HSEsol gives WPb₂BaO₆ [R-3] a cell volume per atom of 15.8 Å³/atom.
PBEsol gives Ba₂N [R-3m] an ω_log of 15.9 meV, a clean-limit London penetration depth of 109 nm, a ξ_clean of 150 nm, a superconducting gap variation over the Fermi surface of 65 % and a λ × mean-squared phonon energy of 258 meV².
r2SCAN predicts that BaNiSb2 [Pmma] has a cell volume per atom of 31.4 Å³/atom.
PET-OMat corrected by r²SCAN gives SmPO₄ [P6₂22] (temperature: 1200) a max(αa, αb, αc) − min(αa, αb, αc) for 300–1200 K (MD, DFT-corrected potential) of 11.4 ×10⁻⁶ K⁻¹ and a magnitude of the mean CLTE, 300 K to 1200 K of 6.3 ×10⁻⁶ K⁻¹.
r2SCAN predicts that CoFeAs [P-62m] has a cell volume per atom of 12.5 Å³/atom.
When TiCl3 (C2/m) is measured, the volume is 23.39 Å³/atom (diffraction). r²SCAN+U+rVV10 gives TiCl₃ [C2/m] a cell volume per atom of 24.2 Å³/atom.
PBE gives Ni₆Ca₃B₂ [R-3m] a ρ_calc of 4.89 g/cc, a signed distance to the hull of all other phases (positive above) of 86 meV/atom, an E_coh per atom of 4.50 eV atom⁻¹ and a DOS(EF) of 0.25 per eV per atom.
HSE06 gives Ca₉Si₃Sb₂ [P-3m1] a calculated Eg of 1.13 eV.
PBE gives SiB₂O₅ [I-4] a total magnetic moment per atom of 0.00 μ_B/atom.
r2SCAN predicts that EuSrGe₂ [Amm2] has a total magnetic moment per atom of 1.79 μ_B/atom.
Experimentally, Ge2Sb2Te5 (layered tetradymite-like, P-3m1) has a formation enthalpy of -96.16 kJ/mol (298 K, silver-saturated, extrapolated from 455-505 K, EMF of galvanic cells). r2SCAN gives Ge2Sb2Te5 [P3m1] a formation energy per atom of -0.07 eV atom⁻¹.
In the lab, RbNiF3 (P63/mmc) shows a Curie-Weiss temperature of -300 K (6H, Curie-Weiss susceptibility fit). r²SCAN+U fit to orders predicts that hexagonal RbNiF3 [P63/mmc] (transition: Curie) has a Curie temperature TC in the mean-field approximation (energy-mapping method) of 181 K, a Curie-Weiss temperature from energy mapping of -165 K, a magnon bandwidth from energy mapping of 64 meV and a spin-wave stiffness D from energy mapping of 248 meV Å².
r²SCANh predicts that AlGaCu₂S₄ [P-4m2] has a calculated Eg of 2.04 eV.
Experiment gives Pb2OF2 (P42/nmc) a volume of 19.02 Å³/atom (diffraction). r²SCAN+rVV10 gives Pb₂OF₂ [P4₂/mcm] a cell volume per atom of 19.9 Å³/atom.
an optimally tuned hybrid with spin-orbit coupling predicts that NbCuK₂S₄ [Fddd] has a calculated Eg of 3.65 eV.
PBE gives Ti5SnS4 [P-6m2] a ρ_calc of 5.08 g/cc, a signed distance to the hull of all other phases (positive above) of 20 meV/atom, an E_coh per atom of 5.43 eV atom⁻¹ and a DOS(EF) of 0.40 per eV per atom.